Calculated properties

NH<sub>4</sub>YbP<sub>2</sub>O<sub>7</sub> (space group #14) by DFT-r2SCAN => volume 11.4 Å³ per atom [experiment: volume 11.53 Å³/atom (120 K, diffraction)]
Hf<sub>2</sub>Fe<sub>7</sub> (space group #12) by DFT-r2SCAN => volume 13.7 Å³ per atom
MgZnGaAl2 (space group I4mm) by DFT-r2SCAN => volume 18.0 Å³ per atom
TlIn<sub>2</sub>IO<sub>8</sub> (space group #65) by DFT-r2SCAN => volume 12.9 Å³ per atom
Nd<sub>2</sub>O<sub>2</sub>(O<sub>2</sub>) (space group #12) by DFT-r2SCAN => volume 14.6 Å³ per atom
SrLa<sub>12</sub>Co<sub>6</sub> (space group #204) by DFT-r2SCAN => volume 29.5 Å³ per atom
C<sub>8</sub>H<sub>6</sub>Br<sub>3</sub>NO (space group #29) by r2SCAN+rVV10 => volume 13.9 Å³ per atom
SrZnV<sub>2</sub>O<sub>7</sub> (space group #14) by DFT-r2SCAN => volume 13.4 Å³ per atom